We ran DFT-PBE on α-tantalum hemicarbide (101̄0) (8.0 Å thick film) (remark: doubtful: it includes the strain energy of another functional's geometry) and found that its surface energy is 3.71 J/m^2. We ran DFT-r2SCAN on Zr substituting for Ta in TiTaSi2 in R-3m (25% Zr) and found that its mean density of states in a window of roughly ±0.4 eV centred on EF is 0.479 states/eV per atom. When BiSb₃Sn₂Te₈ in Pm is calculated with PBE0@PBE (remark: doubtful: the step to a band edge, which was taken from another method's bands, may not hold here), the computed band-gap energy is 1.01 eV. We ran MACE-MPA-0 (machine-learned potential) on Na2TaNbO6 in P4mm and found that its bulk elastic modulus is 134 GPa. Experiment gives CaMgSi (Pnma) a band gap of 0.26 eV (photoemission). When CaMgSi (calcium magnesium silicide) in Pnma is calculated with DFT-HSE06, the computed smallest direct gap is 0.283 eV. We ran DFT-PBEsol on ordered Mg₀.₅Zn₀.₅GeTe₃ in Pm (remark: doubtful: the cell and its end members may not have kept one structure) and found that its E_mix (ref. MgGeTe₃ and ZnGeTe₃, both Pm) is 1.203 meV/atom. We ran PET-OMAD-S (machine-learned potential) on Mg on the Li site (MgLi) in Hg₃Li in P6₃/mmc ((0001)-oriented, in-plane biaxial strain of +1.2%, 1 of 6 sites doped) and found that its substitution energy E_sub is 0.39 eV. We ran DFT (LDA) on B₂CoNi (010) in Amm2 (8.8 Å thick film) (remark: doubtful: it includes the strain energy of another functional's geometry) and found that its surface energy is 3.33 J/m^2.